DFT results

When Li4NiZn3 (P4/mmm) (on the lattice of Mg4NiZn3) is calculated with r2SCAN, the calculated E_gap is 0.00 eV.
We ran HSE12 on Pb7S2Se2Te3 (R-3m) and found that its calculated E_gap is 1.06 eV.
We ran r2SCAN+D3(BJ) on BeCu₂GeSe₄ (I-4, #82) and found that its heat of formation is -0.44 eV atom⁻¹.
When Sn4ZrS9Te (P3m1) is calculated with LDA, the atomic volume is 22.4 A^3/atom.
When KLi₂Cu₃P₂ (R-3m, #166) is calculated with HSE06, the atomic volume is 17.9 A^3/atom.
When Ta₄FeCo (I422, #97) (shear strain of +3% between the [110] and [001] directions) is calculated with EAM (force field), the lowest zone-centre optic mode frequency (negative when imaginary) is 71.33 cm^-1.
We ran SCAN+rVV10 on POCl (P4/nmm, #129) and found that its electron effective mass m* is 0.28 m0.
We ran r2SCAN+D3(BJ) on TiSTe (P-6m2) (at 6 GPa) and found that its relative volume variation is -11.12 %.
We ran r2SCAN on HfPtCu₄ (F-43m, #216) and found that its electron-phonon resistivity at 300 K is 18.2 uOhm cm.
When GaAl₂N₃ (I-4m2, #119) (-4.5% [001] uniaxial strain) is calculated with HSE06, the calculated E_gap is 4.41 eV. Experiment gives GaAl2N3 (alloy, P63mc) a band gap of 4.87 eV (film, optical transmittance and reflectance).
We ran r2SCAN on PtAg₅ (P4/mmm, #123) and found that its phonon-induced electrical resistivity parallel to the basal plane at 300 K is 2.799 uOhm cm, its c-axis resistivity due to electron-phonon scattering at 300 K is 3.366 uOhm cm, its electron-phonon mass enhancement parameter λ is 0.156 and its electron MFP at 300 K is 36.51 nm.
When RbZnAs (P6₃/mmc, #194) is calculated with LDA, the heat of formation is -0.45 eV atom⁻¹.
When AlCl3 (R-3) (at 3 GPa) is calculated with LDA, the calculated E_g (direct) is 5.275 eV.
When PdPt₅Cu₂ (I4/mmm, #139) is calculated with HSE06, the heat of formation is -0.16 eV atom⁻¹.
When CaBiO₃ (R3, #146) (under an applied pressure of 5 GPa) is calculated with r2SCAN, the static k value is 16.8.
We ran r2SCAN+D3(BJ) on TeSe₃O₈ (Pm, #6) and found that its heat of formation is -0.81 eV atom⁻¹.